DFT results

We ran GW (G0W0@r2SCAN) on Cl substituting for Se (next to 1 Si and 1 Sn) in SnGe2SiSe8 in P2 (1 in 16) and found that its computed widest gap near the Fermi level is 1.101 eV and its computed gap between filled and empty levels is 1.101 eV.
We ran r²SCAN on silver thioaluminate in P3m1 and found that its computed widest gap near the Fermi level is 2.315 eV and its computed gap between filled and empty levels is 2.315 eV. Experimentally, AgAlS2 (I-42d) has a band gap of 3.13 eV (single crystal, room-temperature gap).
We ran HSE on Cd substituting for Fe (Cd_Fe) in LiLa2FeO6 in R-3 (1 out of 4) (remark: not the ground state) and found that its computed widest gap near the Fermi level is 0.990 eV, its computed gap between filled and empty levels is 0.000 eV, its net spin moment of the cell is 10 μB and its largest spin moment on one atom is 2.726 μB.
When Bi substituting for Se (Bi_Se) in zinc-blende beryllium selenide in F-43m (1 out of 27) is calculated with PBEsol0, the computed widest gap near the Fermi level is 1.648 eV, the net spin moment of the cell is 1 μB and the largest spin moment on one atom is 0.306 μB. In the lab, undoped BeSe (adamantine, F-43m) shows a band gap of 4.3 eV (300 K).
When Ga3Al2As5 in Cm is calculated with AM05, the computed widest gap near the Fermi level is 1.016 eV and the computed gap between filled and empty levels is 1.016 eV. When Al0.40Ga0.60As (alloy, F-43m) is measured, the band gap is 1.92 eV (film, 296 K, band-edge photoluminescence peak energy, composition by AES).
When KAgZrF6 in P312 is calculated with rMS-RPBEl, the computed widest gap near the Fermi level is 3.877 eV and the computed gap between filled and empty levels is 3.877 eV.
When a neutral Sb self-interstitial (Sb_i) in In4Al2P5Sb in P1 (48-atom supercell) is calculated with HSE, the computed widest gap near the Fermi level is 0.707 eV and the computed gap between filled and empty levels is 0.000 eV.
When a neutral Te vacancy defect (Vac_Te) (site 4 of 4) in AuGaTe2 in P1 (32-atom supercell) is calculated with BLYP, the computed widest gap near the Fermi level is 0.271 eV and the computed gap between filled and empty levels is 0.271 eV.
We ran DFT-LDA on I substituting for Se (I_Se) (site 1 of 3) in ordered GeS0.5Se1.5 in Cm (1 out of 18) and found that its computed widest gap near the Fermi level is 0.586 eV and its computed gap between filled and empty levels is 0.000 eV.
When Pb substituting for Ga (Pb_Ga) in tetragonal silver gallium disulfide (1 out of 16) is calculated with HSE, the computed widest gap near the Fermi level is 0.691 eV, the computed gap between filled and empty levels is 0.576 eV, the net spin moment of the cell is 1 μB and the largest spin moment on one atom is 0.144 μB. When undoped AgGaS2 (I-42d) is measured, the band gap is 2.7 eV (300 K, thermal gap).
When As substituting for Sb (As_Sb) (next to 4 Al) in ordered Ga0.25Al0.75Sb in Amm2 (1 out of 16) is calculated with HSE, the computed widest gap near the Fermi level is 1.262 eV and the computed gap between filled and empty levels is 1.262 eV.
When vanadium substituting for Ca in K2NiF4-type calcium orthosilicate (1 out of 10) is calculated with optPBE-vdW (remark: doubtful), the computed widest gap near the Fermi level is 2.154 eV.
When a neutral Br-on-Cl antisite in RbBrCl2 in R-3m (48-atom cell) is calculated with HSE, the computed widest gap near the Fermi level is 3.557 eV and the computed gap between filled and empty levels is 3.557 eV.
We ran HSE on Bi substituting for Zn (site 1 of 2) in HgZn3Te4 in Pmm2 (1 in 12) and found that its computed widest gap near the Fermi level is 1.375 eV and its computed gap between filled and empty levels is 0.000 eV.
When Bi substituting for Sn (Bi_Sn) in Sr2CaSnTe4 in P2/m (1 out of 4) is calculated with HSE, the computed widest gap near the Fermi level is 1.843 eV and the computed gap between filled and empty levels is 0.000 eV.
We ran HSE on Ga13Si2Al5B5As25 in P1 (close pair) and found that its computed widest gap near the Fermi level is 1.306 eV and its computed gap between filled and empty levels is 0.000 eV.
We ran HSE on a neutral C vacancy in CdNiC2O6 in R-3 (40-atom cell) (remark: doubtful) and found that its computed widest gap near the Fermi level is 1.810 eV.
When Cs3YF6 in P-1 is calculated with r²SCAN, the computed widest gap near the Fermi level is 7.001 eV and the computed gap between filled and empty levels is 7.001 eV.
We ran r²SCAN on Al substituting for Si (Al_Si) in Ag2ZnSiTe4 in I-42m (1 out of 5) and found that its computed widest gap near the Fermi level is 0.577 eV and its computed gap between filled and empty levels is 0.000 eV.
We ran revPBE0 on Al substituting for In (Al_In) (site 3 of 3) in ordered In0.875Ga0.125As in I-4m2 (1 out of 14) and found that its computed widest gap near the Fermi level is 1.158 eV and its computed gap between filled and empty levels is 1.158 eV.
We ran HSE06+D3(BJ) on P2Se in P21/m and found that its computed widest gap near the Fermi level is 0.541 eV and its computed gap between filled and empty levels is 0.541 eV.
When Sc substituting for Zr (Sc_Zr) in Zr2Ni2GaSb in Fdd2 (1 out of 8) is calculated with HSE, the computed widest gap near the Fermi level is 0.567 eV and the computed gap between filled and empty levels is 0.000 eV.
We ran HSE on a neutral N vacancy (site 2 of 3) in ScGa3Al2N6 in P-4m2 (48-atom cell) (remark: doubtful: the run may have ended in a false, metastable or unconverged electronic or spin state) and found that its computed widest gap near the Fermi level is 2.538 eV, its net spin moment of the cell is 0.000 μB and its largest spin moment on one atom is 0.000 μB.
We ran HSE on Ag substituting for Mg (Ag_Mg) in ordered MgSnP1.5As0.5 in C2 (1 out of 12) and found that its computed widest gap near the Fermi level is 1.583 eV and its computed gap between filled and empty levels is 0.000 eV.